RPBE gives a Ga3RhY3(20-1) slab (space group C2/m) an adsorption energy of whole N2 in RPBE of -0.68 eV.
r2SCAN+rVV10 predicts that RuIn7Ga8Sb16 (space group I-42m) has a magnetic moment of 0.0 μB per atom.
DFT-HSE06 gives ScBiTe3 (space group P2/m) a calculated least direct gap of 1.24 eV and a calculated band gap with spin-orbit coupling of 0.52 eV.
DFT-r2SCAN predicts that Ba3La4O9 (space group Cc) has a magnetic moment of 0.0 μB per atom.
r2SCAN+rVV10 gives TaTi4N4 (space group I4/m) a volume of 11 Å³ per atom.
r2SCAN+U gives Al2V4O9 (space group C2/c) (remark: the magnetic order is undecided) a largest atomic moment of 1.51 μB and a magnetisation of 0.00 T.
r2SCAN+rVV10 predicts that Bi3SbTe2 (space group P3m1) has a formation energy of -0.2 eV per atom.
DFT-r2SCAN predicts that the (011) surface of Sr2MgUO6 (space group P21/c) has a surface energy of 1.1 J/m².
G0W0 from r2SCAN (with r2SCAN's spin-orbit coupling added) gives cubic ZrBaO3 a calculated least direct gap by G0W0 with spin-orbit coupling of 5.40 eV and a calculated excess of the least direct gap over the band gap by G0W0 with spin-orbit coupling of 0.28 eV.
r2SCAN+rVV10 gives InTcZr2 (space group P4/mmm) an elongation of the equilibrium shape of 1, a flatness of the equilibrium shape of 1.23, a share of the equilibrium shape on its main form of face of 23 %, a mean surface energy of the equilibrium shape of 1.97 J/m², a formation energy of a 5 nm particle of -0.162 eV per atom and a sphericity of the equilibrium shape of 0.95.
r2SCAN+rVV10 gives a neutral zinc vacancy (V(Zn)) in InZnAsTe (space group R3m) a change of the net moment by a vacancy of 0.00 μB.
DFT-r2SCAN predicts that a Ti15Sr8Ba8SiO48(001) slab (space group I4mm) (remark: may be polar) has a surface energy of 1.2 J/m².
DFT-HSE06 gives Be2SrN2 (space group I4/mcm) a magnetic moment of 0.0 μB per atom.
the study of doping limits (r2SCAN, against HSE06's band edges) gives BaGeN2 (space group Cmce) a p-type doping limit above the valence-band top of 0.85 eV.
the study of adsorption in HSE06+D4 (starting from r2SCAN's structures) predicts that a W7Nb(100) slab (space group P4/mmm) has an adsorption energy of CO by HSE06+D4 of -2.77 eV.
DFT-r2SCAN predicts that a Zr5Si4(110) slab (space group P41212) has a surface energy of 1.9 J/m².
DFT-r2SCAN predicts that Rh2NiHf (space group P4/mmm) has a formation energy of -0.7 eV per atom.
r2SCAN+rVV10 predicts that Cs2CdTe2 (space group Ibam) has a magnetic moment of 0.0 μB per atom.
r2SCAN+rVV10 predicts that BeCu2GeTe4 (space group I-4) has a density of 5.92 g/cm³, an energy above competing phases of 10 meV/atom and a cohesive energy of 3.47 eV/atom.
DFT-r2SCAN gives iridarsenite (IrAs2) a density of 10.73 g/cm³, an energy above competing phases of -115 meV/atom and a cohesive energy of 4.84 eV/atom. In the lab, it shows a density of 10.86 g/cm³ (300 K).
r2SCAN+rVV10 predicts that the (113) surface of Ti2AlGe3 (space group Amm2) has a surface energy of 1.6 J/m².
r2SCAN for the defects, against the other code's G0W0 band edges gives Ga5Sc3O12 (space group Cm) a n-type doping limit below G0W0's conduction-band bottom of -0.10 eV.
DFT-PBEsol predicts that a CuSi(110) slab (space group Immm) has a work function of 4.8 eV.
HSEsol predicts that ReSn11O24 (space group Pmmm) has a calculated band gap of 1.2 eV.
a fit to the RPA's screening (on r2SCAN's bands) gives TiHf2O6 (space group Pbcn) an inverse range of the screening of 1.45 Å⁻¹.
DFT-r2SCAN predicts that Pd5Pb2 (space group P4/mmm) has a formation energy of -0.3 eV per atom.
the study of a defect in HSE06 (with r2SCAN's lattice and size correction) predicts that a zirconium dopant on an yttrium site (Zr(Y)) in fergusonite NbYO4 has a defect's acceptor level by HSE06, above the valence-band top of 4.47 eV, a defect's deepest level by HSE06, from the nearer band edge of 1.01 eV and a Zr's donor level below the conduction-band bottom, by HSE06 of 1.01 eV.
RPBE predicts that the (001) surface of epsilon-Cu3Sn (space group Pmmn) has an adsorption energy of O by RPBE of 1.19 eV, an adsorption energy of CO by RPBE of -0.36 eV and an adsorption energy of O less that of CO by RPBE of 1.55 eV.
DFT-HSE06 gives CsZn4(BO3)3 (space group P2/c) a calculated band gap of 4.8 eV.
the RPA on formation and cohesion (on r2SCAN's orbitals) gives HfTa2N (space group P4/nmm) a formation energy by the RPA of -0.84 eV per atom and a cohesive energy by the RPA of 7.66 eV per atom.
DFT-HSE06 gives tetragonal perovskite SnSrO3 a calculated band gap of 3.5 eV. As measured, SnSrO3 (Pnma) has a band gap of 3.88 eV (powder, optical absorption edge).
r2SCAN+rVV10 gives K2Sr(SeO4)2 (space group R-3m) a volume of 15 Å³ per atom.